{"compound": "ordered Cd0.5Hg0.5S", "space_group": "R3m", "system": "at 6 GPa", "method": "HSE06", "computed minimum direct energy gap [eV]": 1.159}
{"compound": "KCl3", "space_group": "R-3m", "method": "DD-r2SCANH", "computed minimum direct energy gap [eV]": 6.260}
{"compound": "AlN", "space_group": "Fm-3m", "system": "+0.5% biaxial strain in the (001) plane", "lab value": "AlN (F-43m): smallest direct gap = 5.93 eV (film, spectroscopic ellipsometry)", "method": "vdW-DF3-opt1", "computed minimum direct energy gap [eV]": 5.476}
{"compound": "Ga4AlP2Sb3", "space_group": "R3m", "system": "on the lattice of Ga4AlP2As3", "method": "HSE06", "computed minimum direct energy gap [eV]": 0.488}
{"compound": "Sc3AlN4", "space_group": "Pm-3m", "system": "at 2 GPa", "method": "LC-ωPBE", "computed minimum direct energy gap [eV]": 6.309}
{"compound": "AlKGeO4", "space_group": "I-4", "method": "PBEsol+D3(BJ)", "computed minimum direct energy gap [eV]": 4.129}
{"compound": "ordered InGa0.5Al0.5O3", "space_group": "P-6m2", "system": "+0.8% biaxial strain in the (0001) plane", "method": "mTASK", "computed minimum direct energy gap [eV]": 3.821}
{"compound": "rubidium cadmium iridium hydride (RbCdIrH6)", "space_group": "F-43m", "method": "LDA (VWN)", "computed minimum direct energy gap [eV]": 2.580}
{"compound": "InPS4", "space_group": "I-4", "system": "+1.5% uniaxial strain along [001]", "lab value": "unstrained InPS4 (I-4): band gap = 3.44 eV", "method": "PBEsol", "computed minimum direct energy gap [eV]": 2.399}
{"compound": "barium gallium vanadium oxide (Ba2GaVO6)", "space_group": "Fm-3m", "system": "on the lattice of Ba2GaTaO6", "method": "GW (G0W0 from HSE06)", "computed minimum direct energy gap [eV]": 2.835}
{"compound": "Cd2K2SSe2", "space_group": "C2/m", "method": "mBEEF", "computed minimum direct energy gap [eV]": 2.010}
{"compound": "ordered ZnGe0.5Si0.5N2", "space_group": "I-42m", "system": "-3% uniaxial strain along [001]", "method": "LAK", "computed minimum direct energy gap [eV]": 2.703}
{"compound": "sodium lithium silver carbide (Na2LiAg3C6)", "space_group": "R32", "system": "+0.75% uniaxial strain along [11-20]", "method": "LDA", "computed minimum direct energy gap [eV]": 2.356}
{"compound": "Ca2PCl", "space_group": "R-3m", "method": "HSE06@PBE", "computed minimum direct energy gap [eV]": 2.604}
{"compound": "ordered CuIn0.5Ga0.5S2", "space_group": "I-4", "system": "on the lattice of Cu2InGaSe4", "method": "r2SCAN0", "computed minimum direct energy gap [eV]": 3.559}
{"compound": "ordered Hg0.75Zn0.25S0.25Te0.75", "space_group": "R3m", "method": "HISS", "computed minimum direct energy gap [eV]": 0.832, "directionally averaged hole effective mass (harmonic mean) [m0]": 0.391}
{"compound": "RbNaAuBi", "space_group": "Ama2", "method": "DD-r2SCANH", "computed minimum direct energy gap [eV]": 1.371}
{"compound": "ZnBeSTe", "space_group": "R3m", "system": "+1.6% uniaxial strain along [0001]", "method": "DD-RSH-CAM", "computed minimum direct energy gap [eV]": 1.790}
{"compound": "SnPbSSe", "space_group": "R3m", "system": "at 1.5 GPa", "method": "CAM-B3LYP", "computed minimum direct energy gap [eV]": 3.010}
{"compound": "K6Au2IBr3", "space_group": "C2", "method": "PBEsol", "computed minimum direct energy gap [eV]": 3.406}
{"compound": "BeMg4S4Te", "space_group": "R3m", "method": "GW (G0W0 from r2SCAN)", "computed minimum direct energy gap [eV]": 2.665}
{"compound": "Ga4CdP4Se", "space_group": "R3m", "method": "HSE06", "computed minimum direct energy gap [eV]": 2.151}
{"compound": "Li2CdI4", "space_group": "C2/m", "method": "evGW0@r2SCAN", "computed minimum direct energy gap [eV]": 4.241}
{"compound": "FeAsS", "space_group": "P21/c", "system": "at 4.5 GPa", "lab value": "FeAsS (P21/c) at ambient pressure: band gap = 0.78 eV", "method": "TPSSh", "computed minimum direct energy gap [eV]": 1.556}
{"compound": "silver thallium bismuth chloride (Ag2TlBiCl6)", "space_group": "R3", "system": "+3% biaxial strain in the (0001) plane", "method": "BLYP", "computed minimum direct energy gap [eV]": 2.728}
{"compound": "lithium beryllium tin selenide (Li2BeSnSe4)", "space_group": "I-4", "method": "LDA", "computed minimum direct energy gap [eV]": 1.742}
{"compound": "tetragonal HfSrO3", "system": "+2% biaxial strain in the (001) plane", "lab value": "HfSrO3 (Pnma): band gap = 6.1 eV (film, spectroscopic ellipsometry)", "method": "DD-RSH-CAM", "computed minimum direct energy gap [eV]": 6.933}
{"compound": "Sr4ZnO5", "space_group": "I4/mmm", "method": "PBEsol+D3(BJ)", "computed minimum direct energy gap [eV]": 2.403}
{"compound": "magnesium indium gallium oxide (MgInGaO4)", "space_group": "R3m", "method": "PBEsol", "computed minimum direct energy gap [eV]": 2.244}
{"compound": "cesium iodide (CsI2)", "space_group": "C2/m", "system": "+2.25% shear strain between [010] and [100]", "method": "HSE06", "computed minimum direct energy gap [eV]": 2.634, "total energy per atom referenced to zero strain [meV per atom]": 0.233, "shear stress [GPa]": 0.054}
{"compound": "B1 MgO", "lab value": "band gap = 7.7 eV (direct, optical)", "method": "optPBE-vdW", "computed minimum direct energy gap [eV]": 4.732}
{"compound": "barium telluride (BaTe)", "space_group": "R3m", "method": "AM05", "computed minimum direct energy gap [eV]": 2.056}